crystal; space group; system; experimental value; functional; remark; theoretical E_gap [eV]
Cs2NiBrCl5; I4mm; -; -; HSE06; -; 1.7
Nb; Im-3m; -; band gap = 0 eV (a metal, no gap); HISS+SOC; -; 0.0
SnZn2F6; P-62m; -; -; PBEsol; -; 2.6
Pb6MoW3O18; R3; same cell size and shape as Ba6MoW3O18; -; HSE06; -; 3.6
Ba2CoAgN2; Pmmm; -; -; HSE06; doubtful; 0.6
CaSeO4; I41/a; same cell size and shape as CaMoO4; -; LDA; -; 2.7
Ti2NbCo6Ni3; R3m; +1% biaxial strain in the (11-20) plane; -; r2SCAN+SOC; -; 0.0
Cd3ZnSe4; R3m; -; -; GW (G0W0 from r2SCAN); -; 1.6
BaCaMnO4; I4mm; -; -; vdW-DF; -; 0.5
C4N5S3; P-1; at 4.5 GPa; -; r2SCAN+D3(BJ); -; 0.0
Ti5Pt4NiGe5; R3m; -; -; r2SCAN; -; 0.9
KGaTe2; Cccm; -; -; HSEsol; -; 1.7
PtPd2In; P4/mmm; -; -; rMS-RPBEl; -; 0.0
NbCo2Pt; Fm-3m; -; -; TM; -; 0.0
Mn2B2Ge; Cmmm; -; -; BLYP; -; 0.0
Na2FeC5N6H4O3; Pnnm; (001)-plane biaxial strain: -1%; unstrained Na2FeC5N6H4O3 (Pnnm): optical gap = 2.5 eV (single crystal, along c, 100 K, polarized absorption); HSE06; -; 4.0
Ag2Li2TiS4; I-42m; [001] axis strained uniaxially by +1%; -; TASK; -; 2.5
Ge5Si4C; Imm2; (001)-plane biaxial strain: +3%; -; GFN1-xTB (tight binding); -; 0.0
MnNb4; C2/m; -; -; r2SCAN; -; 0.0
Rb4Al5In; Imm2; -; -; HSE06; -; 0.3
GeBiSbTe4; P21/m; -; GeBiSbTe4 (trigonal, R-3m): band gap = 0.2 eV; r2SCANh; -; 0.9
Zr4FeNiAs2; Pm; -; -; r2SCAN; -; 0.0
ScPt2Zn2; P4/mmm; -; -; PBEsol; -; 0.0
CuInSn6; R-3; [1-100] axis strained uniaxially by -2.4%; -; HSE06; -; 0.0